DFT results

Task: estimate the LAK result for TiIrGe in F-43m, No. 216.
Answer: density of states within about 0.2 eV of the Fermi level 1.421 states/eV per atom, mean Fermi velocity 2.337 10⁵ m/s, Drude plasma energy (mean over directions) 3.852 eV and resistivity times mean free path, ρλ (mean over directions) 9.137 10⁻¹⁶ Ω m²

Task: estimate the DFT-HSE06 result for NaCdAs in F-43m, No. 216 (remark: doubtful: the gap is so narrow that the bands may be inverted).
Answer: hole mass (harmonic mean over directions) 0.055 m_e

Task: estimate the PBEsol+U result for La2ZnTiO6 in R-3.
Answer: volume 11.8 Å³/atom
In the lab, La2ZnTiO6 (P21/c) shows a volume of 12.33 Å³/atom (diffraction).

Q: What does DFT-PBEsol give for K2PbSe2O8 in R-3m?
A: The lowest optical phonon at the zone centre (negative if imaginary) is -29.77 cm⁻¹, the mean electronic relative permittivity is 3.316, the long-wavelength refractive index (mean over directions) is 1.821 and the birefringence (extraordinary less ordinary index) is -0.120.